Simulation summary

[r²SCAN] cubic NaLaCo₄O₈ (F4̄3m): ρ = 5.748 g/cm^3, ⟨dNN⟩ = 1.972 angstrom, unit-cell edge length a = 8.469 angstrom, average of the 4 shortest interatomic distances from the La site = 2.188 angstrom
[PET-OMAD-S (machine-learned potential)] Cu3Au-type TiPt₃, -2% uniaxial strain along [110]: energy relative to the unstrained structure = 6.353 meV atom⁻¹, uniaxial stress (+ tensile, − compressive) = -7.154 GPa
[r²SCAN] tetragonal MnMgGe (I4mm): total magnetic moment per atom = 0.99 μB per atom
[r²SCAN+SOC] Lu4Pd5In (P4/mmm): mean density of states in a window of roughly ±0.2 eV centred on EF = 0.541 states/eV per atom
[PBEsol] tetragonal CaIn₂Te₄ (I422): hole conductivity effective mass (directional harmonic mean) = 0.235 mₑ
[r²SCAN] tetragonal HfAu₈ (I4/mmm): ΔHf = -0.18 eV per atom
[PBEsol+DMFT] rhombohedral Fe₂Se₃ (diiron triselenide) (R3̄), on the lattice of Fe2S3: largest long-lived d-shell local moment in the paramagnetic state = 0.531 μ_B, largest instantaneous d-shell magnetic moment = 1.685 μ_B, effective mass enhancement = 1.502
[LDA] Bi2Sb2STe5 (R3m), -1% uniaxial strain along [11-20]: theoretical minimum vertical band gap = 0.478 eV
[PET-OMAD-S (machine-learned potential)] tetragonal NaGaS₂ (I4̄2d): frequency of the lowest Γ-point optical mode (negative values denote imaginary frequencies) = 83.24 1/cm
[PET-OMAD-S (machine-learned potential)] tetragonal tungstic oxide (P4/ncc), +1.5% uniaxial strain along [001], other dimensions held: energy relative to the unstrained structure = 1.535 meV atom⁻¹, uniaxial stress (+ tensile, − compressive) = 2.303 GPa
[PBEsol] orthorhombic CoTaMo₄ (Cmmm), on the lattice of TiTaMo4: theoretical band gap Eg = 0.00 eV
[HSE06] tetragonal Ir₃Co (I4/mmm), -1% uniaxial strain along [001]: total magnetic moment per atom = 0.68 μB per atom
[WC] rhombohedral Ta₅Cr₂ (R3̄m): theoretical band gap Eg = 0.00 eV
[HSE06] trigonal BaAuAlF₆ (P312), at 1.5 GPa: theoretical band gap Eg = 3.41 eV
[SOGGA11] rhombohedral Pb₅SnZnSe₇ (R3m): average volume per atom = 26.5 Å³/atom
[MACE-MPA-0 (machine-learned potential)] monoclinic Nb₄CoNi₃Si₄ (Pm) (remark: without LO-TO splitting): ω_max(Γ) = 393 1/cm
[r²SCAN] MoP2 (Cmc21): ρ = 5.923 g/cm^3, ⟨dNN⟩ = 2.268 angstrom, unit-cell edge length a = 3.162 angstrom, unit cell dimension b = 11.20 angstrom, cell parameter along the c axis = 5.000 angstrom, shortest Mo–X distance (X any atom) = 2.482 angstrom [lab value: a = 3.145, b = 11.184, c = 4.984 Å (X-ray powder diffraction, on the paper's own axes)]
[HSE06] monoclinic LiSeAsS (Cm), +1% biaxial strain in the (100) plane, other dimensions held: energy at which optical absorption first reaches 10 per micrometre = 1.010 eV, reflectance (589 nm) = 40.45 %, optical constant n at 589 nm = 3.431, extinction coefficient k at 589 nm = 1.848, optical constant n at 193 nm = 2.366, extinction coefficient k at 193 nm = 1.444
[DSH] trigonal Ga₅Al₃Se₇S (P3m1), at 0.5 GPa: theoretical minimum vertical band gap = 2.235 eV
[r²SCAN] Mg2Cd3Se3Te2 (R3m), -3% biaxial strain in the (10-10) plane: unit-cell edge length a = 4.492 angstrom, cell parameter along the c axis = 52.32 angstrom, ρ = 4.943 g/cm^3, ⟨dNN⟩ = 2.629 angstrom, smallest first-neighbour distance of magnesium = 2.531 angstrom, maximum first-shell Mg–neighbour separation r_max = 2.729 angstrom
[HSE06] VSn3Se8 (P2/m): largest single-site spin moment (m_max) = 1.863 μ_B
[HSE06] trigonal Co₂Al₂Sn (P3̄m1), on the lattice of Co2Al2Ge: mean density of states in a window of roughly ±0.2 eV centred on EF = 0.365 states/eV per atom
[PBEsol] Cu2Al (I4/mmm): theoretical band gap Eg = 0.00 eV
[PBEsol] Na2ZrSeO6 (R-3), on the lattice of Na2ZrTeO6: bulk modulus K = 103 GPa